With DFT (PBEsol), we obtain for TiSi in Cmmm (remark: without LO-TO splitting) a highest zone-center phonon frequency of 364 cm⁻¹.

With PET-MAD-S 1.6 (machine-learned potential), we obtain for TiTaAl2 in P3m1 (remark: without LO-TO splitting) a highest zone-center phonon frequency of 387 cm⁻¹.

Calculations on SrCaAl2O6 in P4/mmm, no. 123 with CHGNet 0.3.0 (machine-learned potential) (remark: without LO-TO splitting) yield a highest zone-center phonon frequency of 609 cm⁻¹.

Calculations on In2GaSb2Bi in Imm2, no. 44 with MACE-MPA-0 (machine-learned potential) (remark: without LO-TO splitting) yield a highest zone-center phonon frequency of 185 cm⁻¹.

Calculations on Ga5P2As2Sb in Imm2, no. 44 with GFN1-xTB (tight binding) (remark: without LO-TO splitting) yield a highest zone-center phonon frequency of 313 cm⁻¹.

With DFT (PBEsol), we obtain for Zn2SSe in P-4m2, no. 115 (remark: without LO-TO splitting) a highest zone-center phonon frequency of 286 cm⁻¹.

With PET-MAD-S 1.6 (machine-learned potential), we obtain for rock-salt SiC (+1% biaxial strain in the (001) plane) (remark: without LO-TO splitting) a highest zone-center phonon frequency of 453 cm⁻¹. Measurements on unstrained SiC (3-layer polytype, F-43m) find a highest zone-centre phonon of 795 cm⁻¹ (Raman).

With PET-MAD-S 1.6 (machine-learned potential), we obtain for In3PSb2 in I-4m2, no. 119 (+1.5% biaxial strain in the (001) plane, other dimensions held) (remark: without LO-TO splitting) a highest zone-center phonon frequency of 264 cm⁻¹.

Calculations on TaTe4 in P4/mcc, no. 124 with PET-MAD-S 1.6 (machine-learned potential) (remark: without LO-TO splitting) yield a highest zone-center phonon frequency of 168 cm⁻¹.

Calculations on wurtzite HgSe in P63mc with DFT (PBE) (remark: without LO-TO splitting) yield a highest zone-center phonon frequency of 163 cm⁻¹. Measurements on HgSe (F-43m) find a highest zone-centre phonon of 132 cm⁻¹ (far-infrared reflectivity).

Calculations on Ti2Pt2GeSi in P-4m2 (+1.5% biaxial strain in the (001) plane) with DFT (PBEsol) (remark: without LO-TO splitting) yield a highest zone-center phonon frequency of 345 cm⁻¹.

With DFT (PBEsol), we obtain for W2MoSi6 in C222, no. 21 (+2.4% biaxial strain in the (100) plane) (remark: without LO-TO splitting) a highest zone-center phonon frequency of 404 cm⁻¹.